TASK predicts that In6Te2Se3S (space group P3m1) has a computed smallest direct gap of 1.067 eV.
HSE06+D3 gives γ-glycine (C2H5NO2) (space group P31) (at 2 GPa) a computed smallest direct gap of 6.945 eV and a hole mass (harmonic mean over directions) of 4.173 m_e. In the lab, C2H5NO2 (P31) at ambient pressure shows an optical gap of 4.86 eV (UV-vis transmission).
revPBE0 gives PbHgZn2Se4 (space group P3m1) a computed smallest direct gap of 2.454 eV.
SCAN0 predicts that BeCd2Se2Te (space group P3m1) (on the lattice of BeZn2Se2Te) has a computed smallest direct gap of 3.328 eV.
LDA predicts that Ca5P8 (space group C2/m) (+2% biaxial strain in the (001) plane) has a computed smallest direct gap of 1.113 eV.
GW (G0W0 from r2SCAN) gives CdIn2SiO6 (space group R3) (+4.5% uniaxial strain along [0001], other dimensions held) a computed smallest direct gap of 2.509 eV.
HSE12+SOC predicts that CSe2 (space group P42/mnm) (at 3 GPa) has a computed smallest direct gap of 2.506 eV.
CAM-B3LYP gives AgCNS (space group C2/c) (+4.5% shear strain between [100] and [010]) a computed smallest direct gap of 6.824 eV.
HSE06 gives ZnSe (space group P6_3mc) a computed smallest direct gap of 2.343 eV. Measurements on ZnSe (F-43m) find a band gap of 2.8 eV (0 K).
HSE06 gives In2PAs (space group Pm) (+2.4% biaxial strain in the (001) plane) a computed smallest direct gap of 0.570 eV.
LDA gives YLuAl2O6 (space group P-3m1) a computed smallest direct gap of 3.882 eV.
r2SCAN gives SiO2 (space group P212121) (-1% biaxial strain in the (001) plane) a computed smallest direct gap of 6.251 eV. Experiment gives unstrained SiO2 (P42/mnm) an optical gap of 8.75 eV (single crystal, 290 K, optical absorption threshold).
HSE06+D3 predicts that hexagonal close-packed Ar (at 4 GPa) has a computed smallest direct gap of 10.87 eV and a hole mass (harmonic mean over directions) of 1.813 m_e. When Ar (Fm-3m) at ambient pressure is measured, the band gap is 14.2 eV (exciton series limit in absorption and reflection).
HSE12s predicts that GaIn4AsSb4 (space group Cm) has a computed smallest direct gap of 0.304 eV.
r2SCANh predicts that wurtzite-stannite Cu2HgGeS4 (space group Pmn2_1) has a computed smallest direct gap of 1.067 eV. Experimentally, Cu2HgGeS4 (Pmn21) has a band gap of 1.6 eV (high-temperature orthorhombic).
LDA gives LaTlSeTe (space group P-6m2) a computed smallest direct gap of 1.993 eV.
HSE06 predicts that In4GaB2P7 (space group Imm2) has a computed smallest direct gap of 0.980 eV.
LDA gives Sn2SiSSe5 (space group P3m1) a computed smallest direct gap of 0.590 eV.
PBEsol gives a sheet of InGaSSe (+0.75% biaxial strain in its plane) a computed smallest direct gap of 2.262 eV.
PBEsol gives Li2YSbS4 (space group I-4m2) (remark: doubtful: the gap is so narrow that the bands may be crossed or inverted) a computed smallest direct gap of 0.056 eV.
rSCAN gives Cs2YScS4 (space group P-3m1) a computed smallest direct gap of 2.850 eV.
B3LYP predicts that K2LiBi (space group Cmcm) has a computed smallest direct gap of 1.569 eV.
rVV10 gives C8H4N2 (space group P21/c) (at 4.5 GPa) a computed smallest direct gap of 2.562 eV.
MS1 predicts that CdSiO3 (space group R-3) has a computed smallest direct gap of 3.024 eV. Experimentally, CdSiO3 (P21/c) has a band gap of 5.1 eV (powder, 10 K, synchrotron UV-VUV luminescence excitation edge).